Q: What does HLE17 give for YScSe2 in P4/mmm, no. 123?
A: The density of states within about 0.4 eV of the Fermi level is 0.756 states/eV per atom.

Task: estimate the hybrid DFT (HSE06) result for the Pt2AgTe3(0001) surface in P-3m1, no. 164 (15.5 Å thin film).
Answer: ionization energy 4.90 eV

Q: What does DFT-PBEsol give for neutral interstitial Ag in Ca2Ag3AlSn4 in P-4m2, no. 115 (30-atom supercell)?
A: The density of states within about 0.4 eV of the Fermi level is 0.230 states/eV per atom.

Q: What does DFT (r2SCAN) give for Al3BNAs2P in Cm?
A: The energy of mixing from Al3BNP3 and Al3BNAs3 in the Cm structure is -18.59 meV/atom.

Task: estimate the HSE06@PBE result for Cd2TeSe in P-4m2.
Answer: computed band gap 1.16 eV

Task: estimate the mBEEF result for the MnB4(010) surface in Pnnm, no. 58 (16.0 Å thin film) (remark: doubtful: it includes the strain energy of another functional's geometry).
Answer: surface energy 4.12 J/m2

Task: estimate the HISS result for a (110) surface slab of Ni4Zn (~12 Å thick ({210} of the parent cubic lattice)).
Answer: density of states within about 0.2 eV of the Fermi level 0.193 states/eV per atom, spin polarisation near the Fermi level 15.99 % and largest spin moment on one atom 0.982 μB

Q: What does DFT-PBEsol give for the FeNi6(10-11) surface in R-3, no. 148 (12.3 Å thin film)?
A: The net magnetic moment is 0.94 μB/atom.

Q: What does HSE03 give for a neutral Pd-site vacancy (site 3 of 3) in Sc6Pd5In in C2/m, no. 12 (24-atom supercell)?
A: The density of states within about 0.4 eV of the Fermi level is 0.556 states/eV per atom.

Q: What does DFT (LDA) give for Pd substituting for Cu in SrCuBi in P63/mmc (1 in 8) (remark: doubtful: it includes the strain energy of another functional's geometry)?
A: The substitution energy is -0.76 eV.

Task: estimate the DFT-PBEsol result for D03 Fe3Si.
Answer: lattice constant a 5.528 Å, density 7.690 g/cm³, mean distance to the nearest neighbour 2.394 Å and mean distance from Fe to its 8 nearest neighbours 2.394 Å
Experiment gives Fe3Si (Fm-3m) a = 5.65 Å (cubic AlFe3-type, powder, 300 K, X-ray diffraction) and a density of 7.25 g/cm³ (D0_3, from lattice parameters).

Q: What does hybrid DFT (HSE06) give for Ni2AuCuSn4 in P-3m1?
A: The computed band gap is 0.00 eV.